First-principles data

We ran r2SCAN, from the Fermi surface on rhombohedral NaSn2As2 (R-3m) and found that its r2SCAN mean plasma frequency ω_p is 2.68 eV.

We ran r2SCAN, from the Fermi surface on moncheite (platinum ditelluride) and found that its r2SCAN mean plasma frequency ω_p is 4.29 eV. Experiment gives it a plasma energy of 3.43 eV (in the basal plane, at 10 K, from infrared reflectivity, on a single crystal).

We ran r2SCAN, from the Fermi surface on hexagonal HgNbS2 (P63/mmc) and found that its r2SCAN mean plasma frequency ω_p is 3.13 eV.

When trigonal germanium ditelluride (P-3m1) is calculated with r2SCAN, from the Fermi surface, the r2SCAN mean plasma frequency ω_p is 8.15 eV.

We ran r2SCAN, from the Fermi surface on hexagonal BiTaS2 (P63/mmc) and found that its r2SCAN mean plasma frequency ω_p is 5.43 eV.